Simulation summary

[PBEsol+D3(BJ)] CaMgSi2O6 diopside (remark: doubtful: it includes the strain energy of another functional's geometry): energy of formation = -3.03 eV/atom; vs observed: formation enthalpy -3200.6 kJ/mol, or -3.3172 eV/atom (diopside, 298 K)
[DFT-r2SCAN] rhombohedral InBN2 (R3m): energy of formation = 0.06 eV/atom
[DFT-PBE] tetragonal InAlO3 (I4/mcm) (remark: doubtful: it includes the strain energy of another functional's geometry): energy of formation = -2.04 eV/atom
[DFT-PBEsol] orthorhombic CoAgCu (Imm2): energy of formation = 0.36 eV/atom
[DFT-PBEsol] monoclinic Fe3CoPt8 (P2/m) (remark: not the ground state; doubtful: it includes the strain energy of another functional's geometry): energy of formation = -0.17 eV/atom
[PET-OMat-S (machine-learned potential)] SbVC2 (P63mc): energy of formation = 0.79 eV/atom
[DFT-PBE] tetragonal CaCuTiO4 (I4mm): energy of formation = -2.10 eV/atom
[DFT (LDA)] orthorhombic SnGe2SiO8 (Imm2): energy of formation = -2.23 eV/atom
[DFT (LDA)] monoclinic Ta2Pt2S5Se3 (Pm) (remark: doubtful: it includes the strain energy of another functional's geometry): energy of formation = -0.67 eV/atom
[DFT-PBEsol] trigonal Co3NiSiGe (P3m1): energy of formation = -0.34 eV/atom
[WC] monoclinic SbNb2VO10 (Pm) (remark: doubtful: it includes the strain energy of another functional's geometry): energy of formation = -2.20 eV/atom
[PBE+D3(BJ)] tetragonal LaLuAl2O6 (P4/nbm) (remark: doubtful: it includes the strain energy of another functional's geometry): energy of formation = -3.39 eV/atom
[PBE+U] monoclinic EuTiB3 (P21/m): energy of formation = -0.43 eV/atom
[rVV10] hexagonal SnMoSe4 (P-6m2): energy of formation = -0.22 eV/atom
[DFT-r2SCAN] hexagonal Na2PbSnO4 (P-6m2) (remark: doubtful: it includes the strain energy of another functional's geometry): energy of formation = -1.51 eV/atom
[DFT-PBEsol] orthorhombic ZrVH3 (Cmcm): energy of formation = -0.33 eV/atom
[PET-OMAD-S (machine-learned potential)] ZnPbSe2 (R-3m): energy of formation = -0.45 eV/atom
[RPBE] ferroelectric LiNbO3, started as R3c (remark: doubtful: it includes the strain energy of another functional's geometry): energy of formation = -2.47 eV/atom; vs observed: formation enthalpy -1365.2 kJ/mol (hexagonal, 298 K)
[DFT-r2SCAN] rhombohedral LaTaO2S2 (R-3m) (remark: doubtful: it includes the strain energy of another functional's geometry): energy of formation = -2.36 eV/atom
[DFT-r2SCAN] monoclinic NaLi2F3 (P2/m) (remark: doubtful: it includes the strain energy of another functional's geometry): energy of formation = -3.01 eV/atom
[DFT-PBEsol] cubic GeAsO3 (Fm-3m): energy of formation = -0.77 eV/atom
[DFT-r2SCAN] orthorhombic YTaO4 (Pmn21): energy of formation = -3.35 eV/atom; vs observed: YTaO4 (M' monoclinic, P2/c): formation enthalpy -2067 kJ/mol, or -3.571 eV/atom (powder, 298 K, oxide melt solution calorimetry with literature oxide enthalpies)
[PW91] MoReTe4 (P-6m2) (remark: doubtful: it includes the strain energy of another functional's geometry): energy of formation = 0.06 eV/atom
[DFT-PBE] YNbMo2 (P2/m): energy of formation = 0.33 eV/atom
[LAK] HgCdSe2 (P3m1) (remark: doubtful: it includes the strain energy of another functional's geometry): energy of formation = -0.41 eV/atom
[DFT (LDA)] Cd2SSe (P3m1): energy of formation = -0.60 eV/atom
[RPBE] orthorhombic MgZn2Se3 (Imm2) (remark: doubtful: it includes the strain energy of another functional's geometry): energy of formation = -0.81 eV/atom
[DFT-PBE] rhombohedral AuMnC2O6 (R-3) (remark: doubtful: it includes the strain energy of another functional's geometry): energy of formation = -1.03 eV/atom
[LAK] rhombohedral Cd5STe4 (R3m) (remark: doubtful: it includes the strain energy of another functional's geometry): energy of formation = -0.64 eV/atom
[PBEsol+D3] tetragonal ZnSnO2 (P4mm): energy of formation = -1.21 eV/atom
[DFT-PBE] orthorhombic SiGeO4 (Cmmm): energy of formation = -2.04 eV/atom
[DFT-r2SCAN] wurtzite SiC, started as wurtzite (remark: doubtful: it includes the strain energy of another functional's geometry): energy of formation = -0.36 eV/atom; vs observed: SiC (cubic, beta, F-43m): formation enthalpy -65.3 kJ/mol (298.15 K)